Calculated properties

| Compound | Space group | System | Functional | Remark | Result | lab value |
|---|---|---|---|---|---|---|
| (110) Ag2La3Zn surface | P4/mmm | slab thickness = 10.6 Å | r²SCAN+SOC | - | work function 2.87 eV | - |
| CoCu2Zr | Fmmm | - | EAM (force field) | doubtful: it relaxed to a cell whose proportions differ from the given one's by over 8% | shear modulus (Hill average) 24.84 GPa; Young's modulus (Hill average) 70.17 GPa; elastic constant C11 148.6 GPa; elastic constant C12 146.1 GPa; elastic constant C13 112.5 GPa; elastic constant C33 164.4 GPa | - |
| BaRhCu2 | R3m | neutral Rh vacancy, 32-atom cell, from the pure elements | GGA-PBEsol | - | formation energy 0.73 eV | - |
| AgAlSeSO8 | Cm | - | GGA-PBEsol | - | highest zone-centre vibration of the computed cell 1178 cm⁻¹ | - |
| Sc2Te | C2/m | - | DFT-LDA | - | density of states within about 0.4 eV of the Fermi level 1.047 states/eV per atom | - |
| AlB3In2P3Sb3 | P31m | - | BEEF-vdW | - | highest zone-centre vibration of the computed cell 636.9 cm⁻¹; energy of mixing from InBPSb and AlBPSb in the P3m1 structure -4.084 meV/atom | - |
| (311) fcc palladium surface | - | slab thickness = 3.5 Å | r2SCAN meta-GGA | - | density of states within about 0.2 eV of the Fermi level 1.940 states/eV per atom | - |
| CsF5Pb2 | I4/mmm | - | GGA-PBEsol | - | formation energy -2.41 eV per atom | - |
| chalcopyrite silver gallium selenide | - | Cd atom occupying an Ag lattice site, 1 out of 10 | GGA-PBEsol | - | substitution energy 0.08 eV | - |
| MoSi2 (molybdenum disilicide) | - | film with its surfaces parallel to the (101) planes, thickness ~12 Å, Ge replacing the outermost Si atoms | HSE06 hybrid DFT | - | theoretical band gap 0.00 eV | - |
| (110) PtS2SnTe2 surface | Imm2 | slab thickness = 10.8 Å | HSE06 hybrid DFT | - | theoretical band gap 0.62 eV | - |
| AlIn3N3P | P3m1 | C atom occupying a N lattice site (next to 1 Al), 1 out of 12 | r2SCAN meta-GGA | - | density of states within about 0.4 eV of the Fermi level 0.069 states/eV per atom | - |
| KMnF3 (potassium manganese fluoride) | - | film with its surfaces parallel to the (100) planes, thickness ~9 Å, H replacing the outermost F atoms | DFT-LDA | - | magnetic moment 1.00 μB per atom | - |
| sodalite-type tetracalcium trialuminate | - | Cu atom occupying a Ca lattice site, 1 out of 8 | HSE06 hybrid DFT | doubtful: it includes the strain energy of another functional's geometry | substitution energy 6.53 eV | - |
| AuPt4Zn10 | C2/m | neutral Au antisite on the Pt site (site 2 of 2), supercell of 45 atoms | r²SCAN+SOC | - | density of states within about 0.4 eV of the Fermi level 0.315 states/eV per atom | - |
| Mg2SnGe2O8 | C2/m | - | MACE-MPA-0+D3(BJ) (machine-learned potential) | - | formation energy -2.20 eV per atom | - |
| Ti2MoAu | P4/mmm | (110) surface, 11.3 Å film | WC | doubtful: it includes the strain energy of another functional's geometry | surface energy 2.09 J/m² | - |
| Al2GaN3 | P31m | C atom occupying a N lattice site (next to 2 Al and 2 Ga), 1 out of 18 | HSE06 hybrid DFT | - | theoretical widest gap near the Fermi level 2.784 eV; theoretical gap between filled and empty levels 1.104 eV; net spin moment of the cell 1 μB; largest spin moment on one atom 0.336 μB | Al2GaN3 (alloy, P63mc): band gap 4.87 eV (film, optical transmittance and reflectance) |
| O2SbZr2 | Fmmm | - | r2SCAN meta-GGA | - | theoretical band gap 0.00 eV | - |
| (11-20) CdCl6KSb surface | P312 | slab thickness = 10.3 Å | N12-SX | - | theoretical smallest direct gap 4.262 eV | - |
| La2Cd2PSbO2 | P4mm | Sn substituting for Sb, 1 in 4 | GGA-PBEsol | doubtful | theoretical widest gap near the Fermi level 0.424 eV | - |
| (110) Eu2H6Ru surface | Fm-3m | slab thickness = 7.8 Å | HSE06 hybrid DFT | - | electron affinity 2.04 eV | - |
| CsRbCdHgSb2 | P3m1 | neutral Rb vacancy, 24-atom cell | HSE06 hybrid DFT | doubtful | net spin moment of the cell 0.500 μB; largest spin moment on one atom 0.069 μB | - |
| Al3Sc4Ti | P4/mmm | - | rev-vdW-DF2 | - | density of states within about 0.4 eV of the Fermi level 0.789 states/eV per atom; spin polarisation near the Fermi level 7.06 %; largest spin moment on one atom 1.525 μB | - |